First-principles data

According to HSE06@PBE, a sheet of GaTe in R3m (1 layer) has an E_vac − E_CBM of 3.54 eV.
According to DFT-HSE06, the (010) surface of TiSiN₂O in Cc, #9 (film thickness 5.8 Å) has a calculated lowest direct bandgap of 3.146 eV.
According to RPBE, IrO2 in Pa-3 (remark: doubtful) has an electronic density of states near the Fermi level (within about 0.4 eV) of 0.616 states/eV per atom.
According to DFT (LDA), an aluminum dopant on a tin site (AlSn) in SnSi₃ in R3m, #160 (sublattice concentration 1/7) has an energy of substitution of 0.01 eV.
According to PW91, the (110) surface of BC8 germanium (H-terminated 4.9 Å slab) has an E_vac − E_CBM of 3.59 eV.
At the LAK level, the (112̄0) surface of Al₅P₂As₃ in R3m, #160 (film thickness 7.9 Å) shows an E_vac − E_CBM of 4.02 eV.
At the WC level, the (100) surface of Ni₂HfSi₂ in I4/mmm, #139 (film thickness 7.4 Å) shows an E_vac − E_F of 4.52 eV.
According to DFT (LDA), a gallium dopant on a tin site (GaSn) (next to 6 S) in Sn₃S₄Se₂ in P3̄m1, #164 (sublattice concentration 1/12) (remark: doubtful: it includes the strain energy of another functional's geometry) has an energy of substitution of 0.56 eV.
At the DFT-PBE level, a scandium dopant on a lutetium site (ScLu) in Heusler InAu₂Lu (12.5% Sc substitution) shows an electronic density of states near the Fermi level (within about 0.4 eV) of 0.377 states/eV per atom.
At the DFT-PBE level, BiPdCs₂As in Amm2, #38 (remark: doubtful) shows a m_h* (harmonic average over directions) of 1.123 m0.
Measurements on ZrO2 (P42/nmc) find a volume of 11.16 Å³/atom (diffraction). According to DFT-PBE, tetragonal zirconium dioxide has a mean atomic volume of 11.6 Å³/atom.
At the DFT (LDA) level, neutral hydrogen at an interstitial site (Hᵢ) in MnCs₂Te₂ in C2/c, #15 (30 atoms/cell) shows a total spin moment m_s of the cell of 1 Bohr magnetons and a largest on-site spin moment of 4.543 Bohr magnetons.
According to DFT-PBEsol, a (110)-oriented slab of tin (with a thickness of about 10 Å) has an electronic density of states near the Fermi level (within about 0.2 eV) of 0.557 states/eV per atom.
At the DFT-PBE level, RhRu in P4/mmm, #123 shows a calculated VBM–CBM gap of 0.00 eV.
According to r2SCAN+D3(BJ), a bismuth dopant on a selenium site (BiSe) in potassium selenide in I4/mmm, #139 (doped at 1 in 8, biaxially strained by +1.5% in the (001) plane) (remark: doubtful: it includes the strain energy of another functional's geometry) has an energy of substitution of 3.39 eV.
At the rev-vdW-DF2 level, a neutral sulfur-on-molybdenum antisite defect (SMo) (next to 6 Te) in Mo₂STe₃ in P3m1, #156 (24 atoms/cell) shows an average nearest-neighbor outward relaxation at the defect site of 0.177 angstrom and a maximum host-atom displacement of 0.594 angstrom.
According to SevenNet-l3i5+D3(BJ) (machine-learned potential), a neutral silver-on-sulfur antisite defect (AgS) in AlGaAg₂S₄ in I4̄, #82 (supercell size: 32 atoms, reference: pure elements) has a formation energy E_f of 3.03 eV.
At the DFT-PBE level, a gallium dopant on a tin site (GaSn) in fluorite-type Sn₂Pt (sublattice concentration 1/16) shows an electronic density of states near the Fermi level (within about 0.4 eV) of 0.344 states/eV per atom.
At the SevenNet-l3i5+D3(BJ) (machine-learned potential) level, Mo₂S₃Se in Pm, #6 shows a mean atomic volume of 18.0 Å³/atom.
According to DFT-PBEsol, the (100) surface of Cu₂BaPAs in I4mm, #107 (film thickness 6.1 Å) has a specific surface energy of 0.89 J/m2.
According to DFT-r2SCAN, In₂CS in R3m, #160 has a calculated VBM–CBM gap of 0.00 eV.
According to DFT-PBE, ZrHf₃N₄ in Imm2, #44 (remark: doubtful: it includes the strain energy of another functional's geometry) has a formation energy from the elements of -1.64 eV atom⁻¹.
In experiments on GaSe (P63/mmc), the volume is 24.24 Å³/atom (diffraction). At the r2SCAN+D3(BJ) level, β-gallium(II) selenide shows a mean atomic volume of 24.5 Å³/atom.
At the DFT (LDA) level, the (101) surface of β-copper mercury iodide in I4̄2m, #121 (film thickness 10.8 Å) shows a specific surface energy of 0.28 J/m2.